Ca$_3$Lu$_2$Hf$_3$O$_{12}$ (space group Ia$\bar{3}$d, cubic) / r2SCAN / calculated band gap E$_g$: 4.4 eV
Rb$_2$Nb$_2$OSe$_5$ (space group P2$_1$, monoclinic) / DD-r2SCANH with spin-orbit coupling / calculated band gap E$_g$: 2.0 eV
YSc$_2$S$_3$ (space group P6$_3$/mmc, hexagonal) / r2SCAN / calculated band gap E$_g$: 0.0 eV
NaPdH4 (space group Cmmm) / r2SCAN+rVV10 / calculated band gap E$_g$: 0.0 eV
PdGeS (space group Pca2$_1$, orthorhombic) / HSE06 with spin-orbit coupling / calculated band gap E$_g$: 0.5 eV
K$_2$ZnPb (space group Cmcm, orthorhombic) / HSE06 / calculated band gap E$_g$: 0.5 eV
Pt$_2$ZrSe$_6$ (space group P$\bar{3}$m1, trigonal) / HSE06 / calculated band gap E$_g$: 0.0 eV
magnesium fluoride (space group I4$_1$/amd, tetragonal) / HSE06 / calculated band gap E$_g$: 9.4 eV; vs experimental value: MgF2 (P42/mnm): band gap 12.4 eV (reflectance)